Crystal; Space group; Case; Functional; Result; experimental value
β-Si3N4; -; starting from the P63 structure; PBE+D3(BJ); mean electronic relative permittivity 4.251; electronic permittivity = 4
monoclinic Ti2Ni2GeSi3; Pm, no. 6; ε_biax = +1% in the (001) plane; DFT-PBEsol; density of states within about 0.2 eV of the Fermi level 0.639 states/eV per atom; -